Compound, Space group, Case, measured, Theory, Remark, Result
Sr2ZrRuO6, I4/m, +1.2% axial strain in the [100] direction, -, rev-vdW-DF2, -, net moment 0.20 μB per atom
CuCl2 (copper(II) chloride), -, "2D form, -1.5% in-plane uniaxial strain perpendicular to the shortest lattice vector", -, GGA-PBE, doubtful, ionization potential 6.61 eV
WC-type niobium nitride, P-6m2, -, "NbN (hexagonal epsilon-NbN, P63/mmc): shear modulus 200.5 GPa (ceramic, 300 K, ultrasonic interferometry); NbN (hexagonal): Young's modulus 480 GPa", GGA-PBE, -, density of states within about 0.2 eV of the Fermi level 0.114 states/eV per atom; shear modulus (Hill average) 208.5 GPa; Young's modulus (Hill average) 511.3 GPa; elastic constant C11 559.2 GPa; elastic constant C12 205.3 GPa; elastic constant C13 131.6 GPa
NbW3S8, Pmm2, (010) plane strained biaxially by +2.4%, -, r²SCAN+D3(BJ), -, longest distance from S to its first shell of neighbours 2.478 Å; strain normal to the (010) plane -0.708 %
MoMnAl, I4mm, -, -, PET-OMat-S (machine-learned potential), -, volume 13.6 Å³ per atom
ordered Ga0.25Al0.75N, P3m1, "+1.6% [0001] uniaxial strain, lateral dimensions fixed", -, GGA-PBEsol, -, "energy relative to the unstrained cell 2.789 meV/atom; uniaxial stress, positive in tension 5.788 GPa"
RuWCN, P-6m2, pressurized to 9 GPa, -, GGA-PBEsol, -, lattice constant a 2.848 Å; lattice constant c 11.13 Å; density 13.21 g/cm³; mean distance to the nearest neighbour 2.127 Å; shortest distance from W to its first shell of neighbours 2.106 Å; longest distance from W to its first shell of neighbours 2.163 Å
BiSb2Se3, P3m1, -, -, revPBE+D3(BJ), -, calculated band gap 0.00 eV
KBiTi2O6, Pmm2, -, -, GGA-PBEsol, -, volume 12.6 Å³ per atom
ordered BaZr0.5Ti0.5O3, P4/mmm, (100) plane strained biaxially by +1%, -, GGA-PBEsol, doubtful, hole mass (harmonic mean over directions) 1.173 m_e
luzonite Al0.25Ga0.75As, -, -, -, GGA-PBE, -, volume 23.7 Å³ per atom
ZnSiN2, P3m1, -, -, GGA-PBE, -, mean electron mass 0.21 electron masses
Ni3Pd, Fm-3m, at 4 GPa, "Ni0.75Pd0.25 (alloy, Fm-3m) at ambient pressure: saturation moment per atom 0.59 μB", GGA-PBE, -, net moment 0.53 μB per atom
ScPt, Pm-3m, fixed ScRu cell, -, r²SCAN, -, mean Fermi velocity 8.515 10⁵ m/s
Cr3MnGaAl, P4mm, -, -, GGA-PBEsol, -, lattice constant a 2.891 Å; lattice constant c 8.546 Å; density 7.152 g/cm³; mean distance to the nearest neighbour 2.418 Å
NiRhCo2, P3m1, -, -, GGA-PBEsol, -, net moment 1.15 μB per atom